At the hybrid DFT (HSE06) level, ZrSe₂ in P4₂/nmc, no. 137 shows a calculated minimum direct band gap of 1.257 eV. Experimentally, ZrSe2 (P-3m1) has a smallest direct gap of 1.61 eV.
At the hybrid DFT (HSE06) level, zinc blende Si₀.₅Ge₀.₅ in F4̄3m, no. 216 shows a calculated minimum direct band gap of 2.681 eV.
According to revPBE+D3(BJ), Zn₃Sb₂O₈ in P2₁/c, no. 14 has a calculated minimum direct band gap of 1.030 eV.
According to GW (G₀W₀@PBE), sphalerite (ZnS) has a calculated minimum direct band gap of 3.372 eV. In experiments on it, the band gap is 3.8 eV (sphalerite, p-type).
According to HSE06@PBE, SnSi3O8 in C2/m (+2% biaxial strain in the (010) plane) has a calculated minimum direct band gap of 5.143 eV.
At the DFT-PBEsol level, a freestanding sheet of ordered W₀.₅Mo₀.₅S₂ (+0.5% equibiaxial in-plane strain) shows a calculated minimum direct band gap of 1.664 eV.
At the HSE06@PBE level, Cs₃BrI₂ in P4/mmm, no. 123 shows a calculated minimum direct band gap of 4.952 eV.
At the GLLB-SC level, ordered ZnS₀.₅Se₀.₅ in Pmn2₁, no. 31 shows a calculated minimum direct band gap of 2.740 eV.